SevenNet-0 (machine-learned potential) predicts that InGaAl2O6 (Pm) has a volume of 11.1 Å³ per atom.
MACE-MPA-0 (machine-learned potential) predicts that HfV2TiO8 (Pm) (at 8 GPa) has a volume of 10.7 Å³ per atom.
GGA-PBE gives LiZnP (F-43m) (-2% biaxial strain in the (001) plane) a volume of 15.3 Å³ per atom. Measurements on unstrained LiZnP (F-43m) find a volume of 16.08 Å³/atom (diffraction).
MACE-MPA-0 (machine-learned potential) gives Ge3Si3N8 (Pm) (+0.75% biaxial strain in the (001) plane) a volume of 11.7 Å³ per atom.
GGA-PBEsol gives CsAu3O2 (P-3m1) a volume of 25.4 Å³ per atom.
PET-OMAD-S (machine-learned potential) predicts that PbGe2 (P3m1) has a volume of 28.1 Å³ per atom.
GGA-PBE gives Al4P2AsSb (P-42m) a volume of 23.7 Å³ per atom.
PET-OMat-S (machine-learned potential) predicts that Li2HfMoO6 (R3) (-1.5% uniaxial strain along [0001]) has a volume of 10.8 Å³ per atom.